Crystal & Space group & Case & Functional & Remark & Result & measured \\
\hline
SrRuZn & P$\bar{6}$m2 & - & HSEsol & doubtful: it relaxed to a cell whose proportions differ from the given one's by over 8% & lowest optical phonon at the zone centre (negative if imaginary) 120.1 cm⁻¹ & - \\
K$_2$InBiCl$_6$ & R3 & - & hybrid DFT (HSE06) & - & calculated band gap 3.11 eV & - \\
VCu$_3$ & P4/mmm & - & DFT (PBEsol) & - & density of states within about 0.4 eV of the Fermi level 0.690 states/eV per atom & - \\
Co$_2$FeSi & Fm$\bar{3}$m & - & DFT (LDA) & - & net magnetic moment 1.17 μB/atom & saturation moment per atom = 1.45 μB (polycrystal, 4.2 K, SQUID magnetometry) \\
InGa$_3$P$_3$Sb & P3m1 & -0.8% biaxial strain in the (11-20) plane & DFT (r2SCAN) & - & lowest optical phonon at the zone centre (negative if imaginary) 43.70 cm⁻¹ & - \\
SrMgZrPt$_2$ & I$\bar{4}$m2 & - & MACE-MPA-0 (machine-learned potential) & - & elastic constant C44 21.20 GPa; Poisson's ratio (Hill average) 0.343; longitudinal speed of sound in a polycrystal 3.441 km/s; transverse speed of sound in a polycrystal 1.681 km/s; elastic Debye temperature 196.4 K & - \\
Cs$_2$TlPO$_4$ & Imm2 & - & r2SCAN+D3(BJ)-ATM & doubtful & hole mass (harmonic mean over directions) 2.863 m_e & - \\
LaCuGa$_2$Al$_4$ & P4/mmm & - & DFT (r2SCAN) & - & resistivity from phonons at 300 K (in the basal plane) 19.54 μΩ cm; resistivity from phonons at 300 K (along c) 27.84 μΩ cm; electron-phonon coupling constant λ 0.285; electrons' mean free path at 300 K 12.05 nm & - \\
CaIrO3-type MgGeO$_3$ & - & -1% biaxial strain in the (100) plane & DFT (PBEsol) & without LO-TO splitting & highest zone-center phonon frequency 750 cm-1 & unstrained MgGeO3 (R-3): highest zone-centre phonon = 719 cm⁻¹ (powder, 293 K, Raman spectroscopy) \\
Zn$_2$Sn & Fm$\bar{3}$m & - & MS-B86bl & - & volume 21.6 Å³/atom & - \\
CuSiS$_3$ & C2/m & - & r2SCAN+rVV10 & - & density 3.127 g/cm³; mean distance to the nearest neighbour 2.164 Å; lattice constant a 12.64 Å; lattice constant b 3.370 Å; lattice constant c 9.411 Å; β of the conventional cell 95.78 ° & - \\
CaIrGe$_3$ & I4mm & - & PET-OMat-S (machine-learned potential) & - & volume 20.1 Å³/atom & - \\
ordered BaAs$_{2.25}$P$_{0.75}$ & P1 & - & DFT (r2SCAN) & - & calculated band gap 1.33 eV & - \\
YZnSn$_2$ & P4/nmm & +1% biaxial strain in the (001) plane & DFT (PBEsol) & - & volume 22.7 Å³/atom & - \\
Hf4GaAlN2 & P-6m2 & - & hybrid DFT (HSE06) & - & calculated band gap 0.00 eV & - \\
ScFe & Pm-3m & - & WC & - & net magnetic moment 0.36 μB/atom & - \\
ScInN2 & R3m & - & vdW-DF-cx & - & elastic constant C13 84.34 GPa; elastic constant C33 213.3 GPa; elastic constant C44 31.32 GPa; Poisson's ratio (Hill average) 0.359; longitudinal speed of sound in a polycrystal 6.066 km/s; transverse speed of sound in a polycrystal 2.848 km/s & - \\
In$_3$GaAl$_2$N$_6$ & P3m1 & +2.4% biaxial strain in the (0001) plane & DFT (PBEsol) & - & calculated band gap 0.54 eV & - \\
Mg$_3$Sc$_3$Pt$_2$ & P$\bar{6}$2m & - & PET-OMat-S (machine-learned potential) & - & volume 20.6 Å³/atom & - \\
In2ScAl2N5 & R3m & - & DFT (r2SCAN) & - & volume 13.2 Å³/atom & - \\
CsKNaP & P$\bar{3}$m1 & - & MACE-MPA-0 (machine-learned potential) & - & bulk modulus 14 GPa & - \\
WSeS & P-3m1 & 4 + 4 superlattice & rVV10 & - & mean lattice thermal conductivity at 300 K 52.85 W/(m K); lattice thermal conductivity across the c axis at 300 K 78.58 W/(m K); mean lattice thermal conductivity at 300 K with a single isotope of each element 63.47 W/(m K) & - \\
In$_2$GaAsSb$_2$ & P3m1 & - & PBE0-1/3+SOC & - & calculated band gap 0.88 eV & - \\
Sr$_3$SSe$_2$ & P$\bar{3}$m1 & at 2 GPa & PBEsol+D3(BJ) & - & volume 26.7 Å³/atom & - \\
BaSrAg$_2$Ge$_6$ & Amm2 & - & WC & - & calculated band gap 0.00 eV & - \\
Li2GeSe2Te & Imm2 & +3% biaxial strain in the (001) plane, other dimensions held & hybrid DFT (HSE06) & - & calculated band gap 1.72 eV & - \\
TiReS3Se & P3m1 & - & rVV10 & - & formation energy -0.78 eV/atom & - \\
Cu$_2$GeTe$_3$ & Imm2 & +2% biaxial strain in the (010) plane & PBEsol+D3(BJ) & - & density of states within about 0.2 eV of the Fermi level 0.226 states/eV per atom & - \\
ScPdPtZn & F$\bar{4}$3m & - & DFT (PBEsol) & - & density of states within about 0.2 eV of the Fermi level 0.499 states/eV per atom; mean Fermi velocity 6.048 10⁵ m/s; Drude plasma energy (mean over directions) 6.075 eV; resistivity times mean free path, ρλ (mean over directions) 8.983 10⁻¹⁶ Ω m² & - \\
Hf$_3$ZrC$_2$N$_2$ & P4mm & - & MACE-MPA-0 (machine-learned potential) & - & volume 12.2 Å³/atom & - \\
LaZrAu$_2$Ge$_2$ & P$\bar{3}$m1 & - & DFT (LDA) & - & density of states within about 0.2 eV of the Fermi level 0.712 states/eV per atom & - \\
MgGa$_2$Te$_4$ & I$\bar{4}$ & - & DFT (PBEsol) & - & bulk modulus 29 GPa & - \\